Calculated properties

compound; space group; system; experiment; method; remark; ionisation energy [eV]
2H-WSSe; -; freestanding sheet, 3 layers thick; -; HSE06@PBE; doubtful; 3.9
TiO2; -; (110) film, about 8 Å thick; -; RPBE; -; 6.5
magnesium zinc oxide MgZnO2; P4/mmm; (110) face, film 8.5 angstroms in thickness; -; PBEsol; -; 4.6
indium gallium nitride InGa2N3; Cmc21; (100) face, film 9.9 angstroms in thickness; -; PW91; -; 6.2
cesium potassium bromide CsKBr2; R-3m; (11-20) face, film 7.5 angstroms in thickness; -; PW91; -; 5.3
thallium metavanadate; Pbcm; (010) face, film 21.9 angstroms in thickness; -; HSEsol; -; 7.8
zinc-blende InP; F-43m; (110) surface, 4.2 Å film; ionisation energy = 5.69 eV ((110) face, photoelectric threshold); PBEsol+D3; -; 5.4
3C-SiC; F-43m; (110) surface, 9.3 Å film, hydrogen-capped; -; HSE06@PBE; -; 5.7